Calculated properties

Compound	Symmetry	Theory	Result	experimental value
P2Pd7SnTe2	I4/mmm	DFT-r2SCAN	width of hyperbolic range 0.42 eV; mean interband ε2 from 800 to 2500 nm 38	-
BCu2Se3	Cmc21	DFT-r2SCAN	permittivity at 633 nm (ε1) 3.1; permittivity at 633 nm (ε2) 0.75	-
CuHf10Sb5	I422	DFT-r2SCAN	field gradient Vzz (Cu) 3.75 ×10²¹ V/m²; field gradient's asymmetry (Cu) 0.00; quadrupole coupling size (Cu) 19.9 MHz; highest NQR line (Cu) 9.96 MHz	-
LiUF5	I41/a	r2SCAN+U	bulk modulus 82 GPa	-
GaMn2V	P4/mmm	DFT-r2SCAN	mean interband ε2 from 800 to 2500 nm 24	-
MgO6Pb2W	Fm-3m	DFT-r2SCAN	volume 13 Å³/atom	MgO6Pb2W (Pnma): volume 12.90 Å³/atom (diffraction)
Cr5W	Cmmm	DFT-r2SCAN	elastic constant (C44) 106 GPa; elastic constant (C55) 109 GPa; elastic constant (C66) 160 GPa	-
Mg9Pd3Sr	C2/m	DFT-r2SCAN	resistivity times mean free path along worst axis 19.7 ×10⁻¹⁶ Ω m²	-
MnNi3Cu	C2	DFT-r2SCAN	net magnetic moment 1.1 μB/atom	-
Fr2NaYCl6	Fm-3m	DFT-HSE06	computed least direct gap 6.53 eV; computed band gap with spin-orbit coupling 6.49 eV; computed least direct gap with spin-orbit coupling 6.49 eV	-
Ni15Ru2Y2	R-3m	DFT-r2SCAN	magnetisation 0.51 T; spin polarisation at Fermi level -58 %	-
1T-S2V	P-3m1	r2SCAN+rVV10	site moments (V) 1.04 μB; site moments (S) -0.10 μB	-
Al4Cu2Y	Pnma	DFT-r2SCAN	states at the Fermi level 0.28 per eV per atom	-
AgGa2Sn	C2/c	DFT-r2SCAN	plasma frequency 6.99 eV; rms Fermi velocity 10.5 ×10⁵ m/s; resistivity times mean free path 11.2 ×10⁻¹⁶ Ω m²; lowest plasma frequency 5.08 eV; highest plasma frequency 7.97 eV; resistivity times mean free path along best axis 8.65 ×10⁻¹⁶ Ω m²	-
H24Li2N8Te2	P-1	r2SCAN+rVV10	electrons per atom (filled shells, Te 5p) 4.7; band centre from the valence band top (filled shells, Te 5p) -1.18 eV	-
BaIrSn	C2/m	DFT-r2SCAN	colour CIELAB (L*) 73; colour CIELAB (a*) 0.00; colour CIELAB (b*) 3; colour CIELAB (C*) 3	-